DFT results

SCAN+rVV10 predicts that Sr<sub>2</sub>RuTlO<sub>6</sub> [#225] (remark: not the ground state) has a total magnetic moment per atom of 0.30 μ_B/atom.
r2SCAN meta-GGA predicts that CsBeBrCl<sub>2</sub> [#9] (-1.2% uniaxial deformation along [100]) has an average volume per atom of 31.1 Å^3/atom.
Measurements on BeO (P63mc) find a band gap of 10.6 eV (wurtzite). HISS gives wurtzite BeO a theoretical VBM–CBM gap of 10.85 eV.
HSE06 hybrid DFT predicts that Sc<sub>3</sub>CoNi<sub>2</sub> [#123] (remark: doubtful) has a lowest Γ-point phonon frequency excluding acoustic modes (imaginary reported as negative) of 112.5 cm⁻¹.
HSE06+D3 predicts that As2SSe2 [R-3m] (remark: without LO-TO splitting) has a maximum zone-center phonon frequency (no LO-TO splitting) of 280 cm⁻¹.
TASK predicts that ZrCoBi [#216] (+2% uniaxial deformation along [110]) has a theoretical VBM–CBM gap of 1.26 eV.
r²SCAN+D3(BJ) gives SnWMoS<sub>6</sub> [#8] (remark: doubtful) an electron band mass of 1.04 m_e.
r²SCAN+SOC gives YNb<sub>2</sub>Ru<sub>3</sub> [#123] a D(E) averaged from about 0.4 eV below to about 0.4 eV above E<sub>F</sub> of 0.769 states/eV per atom.
DFT (PBEsol) gives Zn<sub>2</sub>CdHgS<sub>3</sub>Se [#6] an average volume per atom of 22.7 Å^3/atom.
DFT (PBEsol) gives NbCo<sub>2</sub>Zn [#225] a lowest Γ-point phonon frequency excluding acoustic modes (imaginary reported as negative) of 204.5 cm⁻¹.
r2SCAN meta-GGA gives CaMg<sub>2</sub>H<sub>6</sub> [#123] a lowest Γ-point phonon frequency excluding acoustic modes (imaginary reported as negative) of 155.2 cm⁻¹, a ⟨ε<sub>∞</sub>⟩ of 3.527, a directionally averaged long-wavelength refractive index of 1.878 and a Δn (n<sub>e</sub> − n<sub>o</sub>) of -0.115.
r²SCAN+D3(BJ) gives MgCdZn2O4 [P3m1] a formation energy of -1.81 eV/atom.
DFT (PBEsol) gives In<sub>2</sub>GaBAs<sub>4</sub> [#25] a G<sub>H</sub> of 36.50 GPa, an aggregate Young's modulus Y (VRH) of 93.02 GPa, a Poisson's ratio (Voigt–Reuss–Hill average) of 0.274, a Vickers hardness (empirical model) of 5.511 GPa, a longitudinal wave speed c<sub>L</sub> in a polycrystal of 4.585 km/s and a polycrystalline transverse sound velocity of 2.557 km/s.
r2SCAN meta-GGA gives HgP2 [P63/mmc] (remark: doubtful: it relaxed to a cell whose proportions differ from the given one's by over 8%) a theoretical smallest direct gap of 0.566 eV.
DFT (PBEsol) predicts that WC-type NbN (applied [11-20]–[0001] shear of +2.4%) (remark: without LO-TO splitting) has a maximum zone-center phonon frequency (no LO-TO splitting) of 566 cm⁻¹.
r2SCAN meta-GGA predicts that ScIn<sub>2</sub>N<sub>3</sub> [#71] has a theoretical smallest direct gap of 1.748 eV.
PBEsol+D3(BJ) predicts that Au<sub>5</sub>AgGa [#123] (remark: doubtful) has a D(E) averaged from about 0.2 eV below to about 0.2 eV above E<sub>F</sub> of 0.348 states/eV per atom.
DFT (PBEsol) predicts that NbZr<sub>2</sub>C [#63] ((010) biaxial strain, ε = +1%) has an average volume per atom of 16.4 Å^3/atom.
HSE06 hybrid DFT gives SbAsN6 [R3] (+0.5% uniaxial strain along [11-20]) a theoretical VBM–CBM gap of 1.66 eV.
HSE06+D3(BJ) gives PCl<sub>3</sub> [#2] a formation energy of -0.81 eV/atom.
r²SCAN+SOC predicts that LaPtP [#187] has a theoretical VBM–CBM gap of 0.00 eV.
RPA@PBEsol predicts that Fe3PdC [Pm-3m] (remark: doubtful: it includes the strain energy of another functional's geometry) has a formation energy of 0.03 eV/atom.
DFT (PBEsol) gives ZrFe<sub>5</sub> [#216] a Θ<sub>D</sub> (elastic) of 469.0 K.
Experimentally, InAsO4 (phase not stated) has a formation enthalpy of -233.8 kcal/mol, or -1.69 eV/atom (298 K). WC gives InAsO<sub>4</sub> [#88] a formation energy of -1.30 eV/atom.